| Compound | Space group | Theory | Result | measured |
|---|---|---|---|---|
| iron monoboride (FeB) | Cmcm, orthorhombic | LDA | average DOS within approximately ±0.2 eV of the Fermi level 0.847 states/eV per atom; mean magnitude of the group velocity on the Fermi surface 2.345 10⁵ m/s; spin polarisation near the Fermi level -59.75 %; maximum spin magnetic moment on a single atom 1.107 μ_B; magnetocrystalline anisotropy K per atom (K > 0 for an easy axis) 0.022 meV per atom; E_MCA/V (easy axis positive) 0.449 MJ/m³ | FeB (Pnma): ordered moment = 1.1 μB (for Fe, 4 K, magnetisation), magnetic anisotropy constant = 0.4 MJ/m³ (an effective constant for the orthorhombic crystal, at room temperature) |
| Ti3WAl2 | P4/mmm | HSE12s | average DOS within approximately ±0.2 eV of the Fermi level 0.342 states/eV per atom | - |